[r²SCAN] La₂CrO₆ [#121]: calculated bandgap = 2.62 eV; vs experiment: La2CrO6 (C2/c): band gap = 2.39 eV (powder, diffuse reflectance absorption edge)